Simulation summary

ordered InTe₀.₅S₀.₅ (space group #166), under an applied pressure of 1 GPa | PET-OMat-S (machine-learned potential) | volume: 26.4 Å³/atom
β-PtZr | PBE | volume: 18.9 Å³/atom; vs lab value: volume 18.13 Å³/atom (diffraction)
ordered SrHf₀.₅Zr₀.₅O₃ (space group #123) | PBE | volume: 14.4 Å³/atom
ordered Mg₀.₂₅Zn₀.₇₅O (space group #8), chemically ordered, Cm | PET-OMat-S (machine-learned potential) | volume: 12.4 Å³/atom
In₆Se₇ (space group #11), under uniaxial strain of -1.6% in the [010] direction | r2SCAN | volume: 26.3 Å³/atom; vs lab value: unstrained In6Se7 (P21): volume 25.55 Å³/atom (diffraction)
ScNbC2 (space group R-3m), -1% biaxial strain in the (0001) plane | PBEsol | volume: 11.3 Å³/atom
LaYTa₂O₈ (space group #3) | PBE | volume: 13.3 Å³/atom
cubic SrHfO₃ (space group #221) | PET-OMAD-S+D3(BJ) (machine-learned potential) | volume: 13.5 Å³/atom
beta-pyrochlore CsOs₂O₆ | PET-OMAD-S (machine-learned potential) | volume: 14.5 Å³/atom
Cs₂Co₂O₃ (space group #62) | PBE+U | volume: 23.1 Å³/atom
Cd₃SiGe₂N₆ (space group #12) | PBEsol | volume: 10.6 Å³/atom
C (space group #166), R-3m starting geometry (form 1) | LDA | volume: 8.9 Å³/atom; vs lab value: C (Fd-3m): volume 5.67 Å³/atom (diffraction)